Simulation summary

| formula | experiment | method | lattice parameter along the a axis [Å] | unit-cell parameter c [Å] |
|---|---|---|---|---|
| trirutile NiTa2O6 | a = 4.722, c = 9.15 Å (tri-rutile, powder, diffraction) | optB86b-vdW | 4.745 | 9.079 |